Calculated properties

With DFT-PBE, we obtain for TiNiCuAl [P4mm] a cell volume per atom of 13.4 Å3/atom.
Calculations on Ga5P2As2Sb [I-4m2] with GFN1-xTB (tight binding) yield a cell volume per atom of 24.3 Å3/atom.
Measurements on unstrained ZrO2 (monoclinic, P21/c) find a smallest direct gap of 5.3 eV (electron energy loss spectroscopy). Calculations on zirconium oxide [P4_2/mnm] (lattice parameters set to TiO2 values) with revPBE yield a calculated lowest direct band-gap energy E_dir of 4.081 eV.
Calculations on LaNi2 [P6/mmm] with DFT-PBEsol yield a softest optical mode frequency at q = 0 (negative if unstable) of 105.2 cm⁻¹.